PET-MAD-S 1.6 (machine-learned potential) predicts that Ge4Sn3Si3C6 (Cm, no. 8) has a shear modulus (Hill average) of 78.67 GPa, a Young's modulus (Hill average) of 196.1 GPa, a highest zone-centre vibration of the computed cell of 844.1 cm⁻¹, an energy of mixing from Ge2Si3C3 and Ge2Sn3C3 in the Pm structure of 35.49 meV/atom, a Poisson's ratio (Hill average) of 0.246 and a longitudinal speed of sound in a polycrystal of 6.515 km/s. r²SCAN+D3(BJ)-ATM predicts that a neutral Ge vacancy in a sheet of Ge2PtS2Te2 (35-atom cell) (remark: doubtful) has an electron affinity of 4.82 eV. r2SCAN predicts that FeCo3Pd2 (P-3m1) has a formation energy of 0.05 eV per atom. LDA gives the Sn4Cu2Ni(001) surface (C2/m, no. 12) (10.3 Å thick) a work function of 4.60 eV. HSE06 predicts that NbBiO4 (C2/c, no. 15) has a computed smallest direct gap of 3.872 eV. Measurements on NbBiO4 (P-1) find a band gap of 3.36 eV (powder, diffuse reflectance). PET-MAD-S 1.6 (machine-learned potential) predicts that the AlInCu2S4(100) surface (I-42m, no. 121) (13.5 Å thick) has a surface energy of 0.97 J/m². r2SCAN gives the ZnAuPd2(110) surface (Fm-3m, no. 225) (6.6 Å thick) a density of states within about 0.2 eV of the Fermi level of 0.276 states/eV per atom. HSE06 predicts that a substitutional lithium impurity at the cadmium site (Li_{Cd}) in double perovskite WCdBa2O6 (Fm-3m, no. 225) (1 of 4 replaced) has a computed widest gap near the Fermi level of 4.271 eV, a computed gap between filled and empty levels of 0.000 eV and a largest spin moment on one atom of 0.049 μB. r²SCAN+SOC gives the scheelite-type WSrO4(101) surface (9.8 Å thick) (remark: doubtful: it includes the strain energy of another functional's geometry) a surface energy of 0.66 J/m². HSE06 gives ZnPdLa (Pnma, no. 62) a formation energy of -0.81 eV per atom. PBEsol predicts that Ag substituting for Pd in Sc5Pd4Si6 (Immm) (25% Ag) (remark: doubtful: the average over energy may be far from the value at the Fermi level itself, and can even change the other way) has a density of states within about 0.4 eV of the Fermi level of 0.357 states/eV per atom. LDA gives W4S6TeSe (Pm) (remark: doubtful: it includes the strain energy of another functional's geometry) a formation energy of -0.84 eV per atom. MS-B86bl gives Au4Al (Cmmm) (remark: doubtful: it includes the strain energy of another functional's geometry) a formation energy of -0.23 eV per atom. r²SCAN+rVV10 gives a substitutional antimony impurity at the calcium site (Sb_{Ca}) in a sheet of CaFAt (1 of 8 replaced) a net spin moment of the cell of 1 μB and a largest spin moment on one atom of 0.553 μB. rVV10 gives a nanosheet of MnS6F2 (C2/m, no. 12) (2-layer-thick film) (remark: not the ground state) a net magnetic moment of 0.56 μB per atom. OFR2 predicts that CuSr2O3 (Immm, no. 71) has a density of states within about 0.4 eV of the Fermi level of 0.127 states/eV per atom. r²SCAN+D4 gives the ordered Mg0.5Zn0.5O(100) surface (Pmma, no. 51) (14.8 Å thick) a surface energy of 1.12 J/m². optB88-vdW gives neutral interstitial germanium (Ge_{i}) in ordered Ge0.125Si0.875 (P-4m2, no. 115) (Ge-rich environment, 64 atoms per supercell) (remark: doubtful: it includes the strain energy of another functional's geometry) a formation energy of 4.15 eV. vdW-DF-C09 predicts that SnZrHf2S8 (Pm, no. 6) has a mean electron effective mass of 0.42 electron masses. HSE06 predicts that a substitutional arsenic impurity at the selenium site (As_{Se}) in LiH2SeI (Pmma, no. 51) (1 of 8 replaced) has a computed gap between filled and empty levels of 2.112 eV and a net spin moment of the cell of 1 μB. HSE06 predicts that Sn3CdTe4 (Pm-3m, no. 221) (remark: doubtful: it includes the strain energy of another functional's geometry) has an energy of mixing from SnTe and CdTe in the Fm-3m structure of -4.161 meV/atom. PBEsol predicts that a neutral Ni-on-Si antisite (9-fold site) in MoNi2Si3 (Pmc21) (24-atom cell, from the pure elements) has a formation energy of 2.54 eV. HSE06 predicts that a substitutional hafnium impurity at the tungsten site (Hf_{W}) (5-fold site) in W2La2O9 (P-1, no. 2) (1 of 4 replaced) has a computed widest gap near the Fermi level of 2.432 eV, a computed gap between filled and empty levels of 2.070 eV, a net spin moment of the cell of 2 μB and a largest spin moment on one atom of 0.776 μB. r2SCAN predicts that a substitutional silver impurity at the tungsten site (Ag_{W}) in omega-WB2 (1 of 16 replaced) has a density of states within about 0.4 eV of the Fermi level of 0.244 states/eV per atom. PBEsol predicts that a substitutional germanium impurity at the arsenic site (Ge_{As}) (site 1 of 2) in In4NAs3 (Amm2, no. 38) (1 of 12 replaced) has a substitution energy of 1.03 eV. r2SCAN gives B2 PtSc a density of states within about 0.2 eV of the Fermi level of 0.521 states/eV per atom and a mean Fermi velocity of 8.398 10⁵ m/s. r²SCAN+SOC gives PtTa (Pmma, no. 51) a density of states within about 0.2 eV of the Fermi level of 0.745 states/eV per atom and a mean Fermi velocity of 3.980 10⁵ m/s. HSE12s predicts that SnGaZr4C2 (P-6m2, no. 187) has a density of states within about 0.2 eV of the Fermi level of 0.274 states/eV per atom. MVS gives a (11-20)-oriented film of GaNi2Y (thickness ≈ 12 Å, indices referred to the ordered cell, Al substituted for the outermost Ga) a density of states within about 0.2 eV of the Fermi level of 0.705 states/eV per atom. HSE06 predicts that the YSeO3F(010) surface (P21/m, no. 11) (10.5 Å thick) has an electron affinity of 2.12 eV. PBEsol gives the VAg2BaS4(010) surface (I222, no. 23) (10.5 Å thick) a work function of 4.64 eV. HISS predicts that Cs2SrSn2Se4 (C2/m) has a computed band gap of 1.35 eV.